{"formula": "Zr2MoSiC4", "sg": "P3m1", "xc": "MACE-MPA-0 (machine-learned potential)", "formation energy [eV per atom]": 0.07}
{"formula": "rhombohedral S3SeW2", "sg": "R3m, rhombohedral", "case": "R3m site ordering, fraction of unlike pairs = 20%", "xc": "r2SCAN+D3(BJ)-ATM", "volume [Å³ per atom]": 18.8}
{"formula": "VPt3S3Se5", "sg": "P3m1", "xc": "LDA", "calculated band gap [eV]": 0.00}
{"formula": "orthorhombic BrCl2Li2Rb", "sg": "Immm, orthorhombic", "xc": "LDA", "calculated smallest direct gap [eV]": 4.866}
{"formula": "monoclinic Au2S4SiZn", "sg": "Pc, monoclinic", "xc": "PBEsol", "electron effective mass [electron masses]": 0.70}
{"formula": "tetragonal Ag2F4Zn", "sg": "I4/mmm, tetragonal", "xc": "HSE06", "volume [Å³ per atom]": 14.3}
{"formula": "Co4N", "sg": "Pm-3m", "case": "+1.5% biaxial strain in the (001) plane", "measured": "Co4N (Pm-3m): ordered moment = 1.75 μB (film, for Co, 17 K, polarised neutron reflectivity at 0.5 T)", "xc": "r2SCAN", "density of states within about 0.2 eV of the Fermi level [states/eV per atom]": 0.977, "spin polarisation near the Fermi level [%]": -80.09, "largest spin moment on one atom [μB]": 2.096, "energy relative to the unstrained cell [meV/atom]": 6.088, "mean in-plane stress, positive in tension [GPa]": 6.428}
{"formula": "trigonal CsF6MnV", "sg": "P312, trigonal", "xc": "r2SCAN", "largest spin moment on one atom [μB]": 4.600}
{"formula": "trigonal cesium hexafluororhenate(IV)", "sg": "P-3m1, trigonal", "case": "+1.5% (0001) biaxial strain", "measured": "unstrained Cs2ReF6 (trigonal, P-3m1): a = 6.32, c = 4.99 Å", "xc": "r2SCAN", "lattice constant a [Å]": 6.391, "lattice constant c [Å]": 4.865, "density [g/cm³]": 5.462, "mean distance to the nearest neighbour [Å]": 2.230, "shortest distance from F to its first shell of neighbours [Å]": 1.977, "longest distance from F to its first shell of neighbours [Å]": 1.977}
{"formula": "orthorhombic Al3NiPtRh", "sg": "Pmmm, orthorhombic", "xc": "PBEsol", "density of states within about 0.4 eV of the Fermi level [states/eV per atom]": 0.386, "energy relative to the I4/mmm order [meV/atom]": 3.216}
{"formula": "trigonal IrLaO6Sb", "sg": "P312, trigonal", "xc": "optB88-vdW", "density of states within about 0.4 eV of the Fermi level [states/eV per atom]": 0.504, "spin polarisation near the Fermi level [%]": -37.79, "largest spin moment on one atom [μB]": 0.583}
{"formula": "rhombohedral Ag2Tl3Zn3", "sg": "R32, rhombohedral", "xc": "HSE06", "volume [Å³ per atom]": 20.9}